SnSiO4 [No. 65], (001) biaxial strain, ε = +3% | PBEsol (remark: without LO-TO splitting) | highest optical phonon frequency at Γ 769 1/cm
HfTiSn2O8 [I-42m] | MACE-MPA-0 (machine-learned potential) (remark: without LO-TO splitting) | highest optical phonon frequency at Γ 728 1/cm
2H-WSe2 | r2SCAN+D3(BJ) (remark: without LO-TO splitting) | highest optical phonon frequency at Γ 311 1/cm [experimental value: highest zone-centre phonon = 310 cm⁻¹ (resonant Raman scattering)]
CdPbS2 [No. 123] | PET-MAD-S 1.6 (machine-learned potential) (remark: without LO-TO splitting) | highest optical phonon frequency at Γ 166 1/cm
In4N3P [No. 215] | PBEsol (remark: without LO-TO splitting) | highest optical phonon frequency at Γ 488 1/cm
Mn2Fe2CoNi3 [P4mm] | PET-OMat-S (machine-learned potential) (remark: without LO-TO splitting) | highest optical phonon frequency at Γ 274 1/cm
full-Heusler Ni2MnSb | PBEsol (remark: without LO-TO splitting) | highest optical phonon frequency at Γ 205 1/cm
wurtzite HgS [No. 186], -3.6% [11-20] uniaxial strain | PET-MAD-S 1.6 (machine-learned potential) (remark: without LO-TO splitting) | highest optical phonon frequency at Γ 288 1/cm [experimental value: unstrained HgS (P3121): highest zone-centre phonon = 342 cm⁻¹ (Raman and infrared spectroscopy)]
ZnN2H4S [No. 4] | PET-OMAD-S (machine-learned potential) (remark: without LO-TO splitting) | highest optical phonon frequency at Γ 3322 1/cm
cuprite Cu2O | rigid-ion Morse (force field) (remark: without LO-TO splitting) | highest optical phonon frequency at Γ 706 1/cm [experimental value: highest zone-centre phonon = 605 cm⁻¹ (cuprite, single crystal, infrared reflectance with Kramers-Kronig transformation)]
NbP [No. 109], at p = 2 GPa | PBEsol (remark: without LO-TO splitting) | highest optical phonon frequency at Γ 396 1/cm [experimental value: NbP (non-centrosymmetric body-centred tetragonal (NbAs type), I41md) at ambient pressure: highest zone-centre phonon = 389.2 cm⁻¹ (single crystal, 300 K, polarized micro-Raman)]
ScN [No. 216], lattice fixed to that of GaN | PBE (remark: without LO-TO splitting) | highest optical phonon frequency at Γ 674 1/cm [experimental value: ScN (Fm-3m): highest zone-centre phonon = 340.7 cm⁻¹ (film, spectroscopic ellipsometry)]
NbSe2, sheet | SevenNet-0 (machine-learned potential) (remark: without LO-TO splitting) | highest optical phonon frequency at Γ 270 1/cm
PtCoB2 [I-4m2] | PET-OMat-S (machine-learned potential) (remark: without LO-TO splitting) | highest optical phonon frequency at Γ 627 1/cm
2H-SiGe, -1% [1-100] uniaxial strain | PET-MAD-S 1.6 (machine-learned potential) (remark: without LO-TO splitting) | highest optical phonon frequency at Γ 415 1/cm [experimental value: Si0.5Ge0.5 (diamond-type random alloy, Fd-3m): highest zone-centre phonon = 490 cm⁻¹ (film, 300 K, Raman scattering)]
InGaTe2 [No. 123] | r2SCAN (remark: without LO-TO splitting) | highest optical phonon frequency at Γ 118 1/cm